Calculated properties

| compound | space group | system | functional | remark | atomic volume [Å³/atom] | experiment |
|---|---|---|---|---|---|---|
| B7N5P2 | R3m | - | GGA-PBEsol | - | 7.3 | - |
| hexagonal ThBi | P6_3/mmc | - | optB86b-vdW | - | 34.5 | - |
| FeZn6 | Fm-3m | - | MACE-MPA-0 (machine-learned potential) | - | 14.9 | - |
| Sr3W2N6 | I4/mmm | - | GGA-PBEsol | - | 14.7 | - |
| monoclinic ordered PtSi0.25Ge0.75 | Pm | -1% biaxial strain in the (100) plane | GGA-PBEsol | - | 15.7 | - |
| tetragonal KFeP | P4/nmm | at 1.5 GPa | HSE | - | 23.0 | - |
| tetragonal K3AsS4 | I-42m | - | r²SCAN | - | 35.4 | - |
| trigonal Mg2HgMnTe4 | P3m1 | - | SCAN | not the ground state | 33.2 | - |
| tetragonal Ta2MnPd9 | I4/mmm | I4/mmm order with 67% unlike pairs | GGA-PBEsol | not the ground state | 14.8 | - |
| monoclinic NiIr2Se4 | C2/m | -0.8% uniaxial strain along [001] | GGA-PBEsol | - | 17.6 | - |
| Fe5Ni6Ge | C2/m | - | GGA-PBEsol | - | 10.9 | - |
| rhombohedral Mo6Ni7 | R-3m | +1% uniaxial strain along [1-100] | PET-OMAD-S (machine-learned potential) | - | 12.5 | - |
| trigonal ordered In1.5Ga1.5NAs2 | P3m1 | - | LDA | - | 20.4 | - |
| tetragonal TiTe | I4_1md | - | LDA | - | 20.3 | TiTe (P63/mmc): volume 20.34 Å³/atom (diffraction) |
| orthorhombic Zr4Ti2NbBi | Amm2 | - | r²SCAN | - | 21.2 | - |
| scheelite-type SrMoO4 | I4_1/a | at 12 GPa | vdW-DF2 | - | 13.7 | SrMoO4 (I41/a) at ambient pressure: volume 14.59 Å³/atom (diffraction) |